Hf4Cr2CN (P-3m1) | TPSS | electronic DOS in a window of about ±0.2 eV centered on the Fermi energy: 0.619 states/eV per atom | spin polarisation near the Fermi level: 3.92 % | largest local magnetic moment (spin contribution): 2.595 μB
Li3Ag3Sn2 (Pmm2) | PBEsol+D3(BJ) | electronic DOS in a window of about ±0.2 eV centered on the Fermi energy: 0.265 states/eV per atom
HfSiTe (P4/nmm) | PBEsol | electronic DOS in a window of about ±0.2 eV centered on the Fermi energy: 0.160 states/eV per atom
FeCoO4, two-dimensional (2D) nanosheet, in-plane strain: +4%, biaxial | LDA | electronic DOS in a window of about ±0.2 eV centered on the Fermi energy: 0.770 states/eV per atom | largest local magnetic moment (spin contribution): 1.710 μB | average in-plane stress σ_2D (+ tensile, − compressive): 5.863 N/m
NiAs-type SnCu, -0.5% [0001] uniaxial strain | r2SCAN | electronic DOS in a window of about ±0.2 eV centered on the Fermi energy: 0.295 states/eV per atom | average Fermi velocity: 11.78 10⁵ m/s | total energy per atom referenced to zero strain: 0.211 meV per atom | uniaxial stress (+ tensile, − compressive): -0.797 GPa
EuCaMn4P4 (P2/m), +1.6% (001) biaxial strain, out-of-plane dimension fixed | PBE (remark: doubtful) | electronic DOS in a window of about ±0.2 eV centered on the Fermi energy: 0.736 states/eV per atom | spin polarisation near the Fermi level: 19.46 %
AgTi3Se6 (P-3m1) | PBE+D3(BJ) | electronic DOS in a window of about ±0.2 eV centered on the Fermi energy: 0.455 states/eV per atom
MnPtBi (P42/mmc) | revTPSS | electronic DOS in a window of about ±0.2 eV centered on the Fermi energy: 0.477 states/eV per atom | spin polarisation near the Fermi level: -11.82 % | largest local magnetic moment (spin contribution): 4.195 μB
Hf2ZrNiSi4 (Pm), +2% [010] uniaxial strain | PBEsol | electronic DOS in a window of about ±0.2 eV centered on the Fermi energy: 0.499 states/eV per atom | total energy per atom referenced to zero strain: 2.299 meV per atom | uniaxial stress (+ tensile, − compressive): 2.002 GPa
Au4Zn (R-3m), +2.4% biaxial strain in the (0001) plane | PBE+D3(BJ) (remark: doubtful) | electronic DOS in a window of about ±0.2 eV centered on the Fermi energy: 0.331 states/eV per atom
TaReS2Se2 (P3m1) | revPBE | electronic DOS in a window of about ±0.2 eV centered on the Fermi energy: 0.761 states/eV per atom
Pb2AsVO6 (Pmm2), on the lattice of Pb2AsTaO6 | PBEsol | electronic DOS in a window of about ±0.2 eV centered on the Fermi energy: 0.207 states/eV per atom | spin polarisation near the Fermi level: 68.05 % | largest local magnetic moment (spin contribution): 0.207 μB
Hf2Zr3C5 (R-3m), ε_biax = -1% in the (10-10) plane | RPBE | electronic DOS in a window of about ±0.2 eV centered on the Fermi energy: 0.146 states/eV per atom
LaMg3 (Fm-3m) | SCAN | electronic DOS in a window of about ±0.2 eV centered on the Fermi energy: 0.473 states/eV per atom | average Fermi velocity: 5.933 10⁵ m/s
Ta3W2Pt5 (P4/mmm) | WC (remark: doubtful) | electronic DOS in a window of about ±0.2 eV centered on the Fermi energy: 0.707 states/eV per atom
Ni2Al (P-3m1), ε_biax = -1% in the (11-20) plane | LDA | electronic DOS in a window of about ±0.2 eV centered on the Fermi energy: 0.517 states/eV per atom | total energy per atom referenced to zero strain: 2.829 meV per atom | mean in-plane stress σ_∥ (positive = tensile): -4.067 GPa
TiSnSe4, sheet, +1.6% biaxial strain in its plane | r2SCAN (remark: doubtful) | electronic DOS in a window of about ±0.2 eV centered on the Fermi energy: 0.200 states/eV per atom
RuCoNi (I4mm), using the FeCoNi cell parameters | PBEsol (remark: doubtful) | electronic DOS in a window of about ±0.2 eV centered on the Fermi energy: 1.431 states/eV per atom | largest local magnetic moment (spin contribution): 0.694 μB
hcp Co, +2% (0001) biaxial strain, out-of-plane dimension fixed | PBE | electronic DOS in a window of about ±0.2 eV centered on the Fermi energy: 0.857 states/eV per atom | spin polarisation near the Fermi level: -63.12 % | largest local magnetic moment (spin contribution): 1.689 μB [experimental value: unstrained Co (P63/mmc): ordered moment = 1.71 μB (powder, for Co)]
CsCl-type SrCd | PBE | electronic DOS in a window of about ±0.2 eV centered on the Fermi energy: 0.720 states/eV per atom | average Fermi velocity: 5.732 10⁵ m/s
PtPdNi2 (Cm), AFM stacking of FM (100) layers | PBEsol | electronic DOS in a window of about ±0.2 eV centered on the Fermi energy: 2.311 states/eV per atom | average Fermi velocity: 1.821 10⁵ m/s | spin polarisation near the Fermi level: -1.55 % | ΔE relative to the ferromagnetic (FM) start: 61.11 meV per Ni atom
CaCu5-type LaCu5 | revTPSS | electronic DOS in a window of about ±0.2 eV centered on the Fermi energy: 0.699 states/eV per atom
Ge2SbGaTe5 (P3m1) | SCAN | electronic DOS in a window of about ±0.2 eV centered on the Fermi energy: 0.276 states/eV per atom
Nb2CoInS2 (Pm) | LDA | electronic DOS in a window of about ±0.2 eV centered on the Fermi energy: 0.534 states/eV per atom
MoReSe4 (P-6m2) | LDA | electronic DOS in a window of about ±0.2 eV centered on the Fermi energy: 0.622 states/eV per atom | largest local magnetic moment (spin contribution): 0.000 μB
K2MoCl3Br3 (R3m) | PBE | electronic DOS in a window of about ±0.2 eV centered on the Fermi energy: 0.627 states/eV per atom | spin polarisation near the Fermi level: 100 % | largest local magnetic moment (spin contribution): 1.681 μB
Hf2Zr2C3N (R-3m), -2.4% biaxial strain in the (0001) plane | PBE | electronic DOS in a window of about ±0.2 eV centered on the Fermi energy: 0.178 states/eV per atom | total energy per atom referenced to zero strain: 25.16 meV per atom | mean in-plane stress σ_∥ (positive = tensile): -13.80 GPa
TlSe (Fm-3m) | MS2 | electronic DOS in a window of about ±0.2 eV centered on the Fermi energy: 0.551 states/eV per atom | average Fermi velocity: 7.823 10⁵ m/s
Al2Te3 (P-3m1), +2.4% [11-20] uniaxial strain | LDA | electronic DOS in a window of about ±0.2 eV centered on the Fermi energy: 0.337 states/eV per atom
LiSc (P4mm) | r2SCAN+D3(BJ) | electronic DOS in a window of about ±0.2 eV centered on the Fermi energy: 1.113 states/eV per atom | energy measured from that of the P4/nmm ordering with an unlike-pair fraction of 17%: 48.90 meV per atom
FePdB2 (Amm2), ε_biax = +1.2% in the (001) plane | PBE | electronic DOS in a window of about ±0.2 eV centered on the Fermi energy: 0.393 states/eV per atom | average Fermi velocity: 3.550 10⁵ m/s | spin polarisation near the Fermi level: -16.93 % | largest local magnetic moment (spin contribution): 1.529 μB | total energy per atom referenced to zero strain: 2.025 meV per atom | mean in-plane stress σ_∥ (positive = tensile): 2.969 GPa
WNbS4 (P-6m2) | r2SCAN | electronic DOS in a window of about ±0.2 eV centered on the Fermi energy: 0.412 states/eV per atom